Task: estimate the DFT (PBEsol) result for W2NiAl3 (R-3m) (-1.5% uniaxial strain along [0001]) (remark: without LO-TO splitting).
Answer: top optical phonon 597 cm⁻¹

Q: What does optB86b-vdW give for CaSO₄ (Pmn2₁)?
A: The theoretical smallest direct gap is 6.201 eV.

Task: estimate the PET-OMAD-S (machine-learned potential) result for Hf2VMo2 (R-3m).
Answer: volume 16.8 Å³ per atom

Q: What does HSE06+BSE give for CaZrF₆ (R-3)?
A: The binding energy of the lowest direct exciton is 3.712 eV, the energy of the lowest bright exciton is 6.301 eV and the refractive index at 589 nm with excitons is 1.467.

Q: What does DFT (r2SCAN) give for MgZnO₂ (R3m) ([11-20] axis strained uniaxially by -1.5%)?
A: The lattice constant a is 3.235 Å, the lattice constant c is 15.76 Å, the density is 4.293 g/cm³, the mean distance to the nearest neighbour is 1.963 Å, the shortest distance from Zn to its first shell of neighbours is 1.972 Å and the longest distance from Zn to its first shell of neighbours is 1.983 Å.

Q: What does PET-OMat-S (machine-learned potential) give for HfV₃B₈ (P6/mmm)?
A: The lowest optical phonon at the zone centre (negative if imaginary) is 123.9 cm⁻¹.

Q: What does PET-MAD-S 1.6 (machine-learned potential) give for Cs₂La₂SSe₃ (P3m1)?
A: The bulk modulus is 34 GPa.

Task: estimate the hybrid DFT (HSE06) result for Cu₂ZnGeS₃Te (Cm) ([001]–[010] shear strain: +3%).
Answer: mean distance to the nearest neighbour 2.326 Å, shortest distance from Cu to its first shell of neighbours 2.316 Å and longest distance from Cu to its first shell of neighbours 2.584 Å

Task: estimate the PET-MAD-S 1.6 (machine-learned potential) result for Cs₂H₂S (C2/c).
Answer: lowest optical phonon at the zone centre (negative if imaginary) 26.79 cm⁻¹

Q: What does OFR2 give for B2NP (Pmn21)?
A: The energy of formation is -0.41 eV per atom.

Task: estimate the DFT (r2SCAN) result for chalcopyrite CuAlS₂ (I-42d) ([001] axis strained uniaxially by +3%).
Answer: mean transverse strain -1.140 %

Q: What does hybrid DFT (HSE06) give for Mg₃CdSe₂Te₂ (R3m)?
A: The theoretical smallest direct gap is 2.076 eV and the hole mass (harmonic mean over directions) is 0.441 m_e.

Q: What does hybrid DFT (HSE06) give for NiPtCu8 (P4/m) (-0.8% biaxial strain in the (001) plane) (remark: doubtful)?
A: The density of states within about 0.2 eV of the Fermi level is 0.298 states/eV per atom.

Task: estimate the DFT (r2SCAN) result for Ta₂VCo₂Mo (C2/m).
Answer: lowest optical phonon at the zone centre (negative if imaginary) 73.47 cm⁻¹

Q: What does DFT (PBEsol) give for Rb2NbSeBr3F2 (Fmm2) (remark: doubtful)?
A: The hole mass (harmonic mean over directions) is 1.232 m_e.

Task: estimate the DFT (r2SCAN) result for CaSbNO₂ (Ima2) (with the lattice vectors of SrSbNO₂).
Answer: theoretical band gap 0.80 eV

Task: estimate the PET-OMat-S (machine-learned potential) result for Rh4NiPtAl6 (I4/mmm).
Answer: energy of formation -0.98 eV per atom

Q: What does hybrid DFT (HSE06) give for LuAlTa₂O₈ (Imm2)?
A: The volume is 11.6 Å³ per atom.

Task: estimate the GW (G₀W₀@PBEsol) result for KLiSe (P4/nmm).
Answer: theoretical band gap 4.20 eV

Task: estimate the DFT (LDA) result for AlCl₃ (R-3) (under an applied pressure of 3 GPa).
Answer: volume 19.0 Å³ per atom
When AlCl3 (C2/m) at ambient pressure is measured, the volume is 22.09 Å³/atom (diffraction).

Q: What does DFT (PBEsol) give for InGaAlBSb4 (I-4)?
A: The hole mass (harmonic mean over directions) is 0.086 m_e, the shear modulus (Hill average) is 33.09 GPa, the Young's modulus (Hill average) is 83.55 GPa, the elastic constant C11 is 91.21 GPa and the elastic constant C12 is 43.01 GPa.

Q: What does SevenNet-0 (machine-learned potential) give for Cu2Sb-type MnAlGe (P4/nmm) (-1% uniaxial strain along [001])?
A: The energy relative to the unstrained cell is 0.569 meV/atom and the uniaxial stress, positive in tension is -1.193 GPa.

Q: What does DFT (r2SCAN) give for Ra₂ZnSeO₆ (Fm-3m)?
A: The lowest optical phonon at the zone centre (negative if imaginary) is 59.58 cm⁻¹.

Task: estimate the r²SCAN+SOC result for La2CCl2 (P-3m1).
Answer: mean electron mass 0.59 electron masses